Computed values

crystal; symmetry; system; functional; remark; highest-frequency Γ mode without LO–TO splitting [1/cm]; observed
Zr2Sn3S4Se6; P3m1; -; PET-OMat-S+D3(BJ) (machine-learned potential); without LO-TO splitting; 326; -
Rb2YScSe4; P2/m; +2.4% uniaxial strain along [001]; r²SCAN; without LO-TO splitting; 246; -
TaHfLuO₆; #102; -; MACE-MPA-0+D3(BJ) (machine-learned potential); without LO-TO splitting; 811; -
Ga₂NAs; #156; -; r²SCAN; without LO-TO splitting; 623; -
CuZr₂Ge; #123; -; HSE06; without LO-TO splitting; 262; -
Sc2InAlN4; P3m1; at 8 GPa; PBEsol; without LO-TO splitting; 751; -
Sn₄CdS₂Se₃; #160; -; PBEsol; without LO-TO splitting; 299; -
Cu₃O; #162; at 12 GPa; SevenNet-l3i5 (machine-learned potential); "doubtful: it relaxed to a cell whose proportions differ from the given one's by over 8%; without LO-TO splitting"; 441; -
stannite copper zinc tin sulphide; -; -; PBEsol; without LO-TO splitting; 343; Cu2ZnSnS4 (I-4): highest zone-centre phonon = 352 cm⁻¹ (single crystal, polarised Raman scattering)
RuTa₅; #12; -; PET-OMat-S (machine-learned potential); without LO-TO splitting; 193; -
Cd2Hg2SSe3; P3m1; -; PBEsol; without LO-TO splitting; 254; -
Be3ZnSe4; P-43m; -; r²SCAN; without LO-TO splitting; 552; -
ordered Ba₀.₅Sr₁.₅Zn; #99; +2% uniaxial strain along [001], other dimensions held; SevenNet-0 (machine-learned potential); without LO-TO splitting; 105; -
strontium hexafluorogermanate (SrGeF₆); #225; +2.4% biaxial strain in the (111) plane; PBEsol; without LO-TO splitting; 628; -
Al₂Co₃V; #123; on the lattice of ZrCo3Al2; r²SCAN; without LO-TO splitting; 294; -
Ni2B; I4/mcm; -1% biaxial strain in the (001) plane; r²SCAN; without LO-TO splitting; 514; -
Cd3Mg3S2Se4; P3m1; -; r2SCAN+D3(BJ)-ATM; without LO-TO splitting; 375; -
ordered Sc₀.₅Al₀.₅N; #141; -; PBEsol; without LO-TO splitting; 633; -
RbAlPH; P63mc; -1.5% biaxial strain in the (0001) plane; PET-OMAD-S (machine-learned potential); without LO-TO splitting; 1653; -
IrPbRbH₆; #156; on the lattice of CsPbIrH6; r²SCAN; without LO-TO splitting; 2047; -
Pb3SnSTe3; R3m; -2% uniaxial strain along [0001]; PET-OMAD-S (machine-learned potential); without LO-TO splitting; 181; -
BiAlZn₂O₆; #146; -; PBEsol; without LO-TO splitting; 601; -
aluminium monotelluride (AlTe); #225; -0.75% uniaxial strain along [001]; r²SCAN; without LO-TO splitting; 143; -
Al₅N₂P₃; #160; -; PBEsol; without LO-TO splitting; 697; -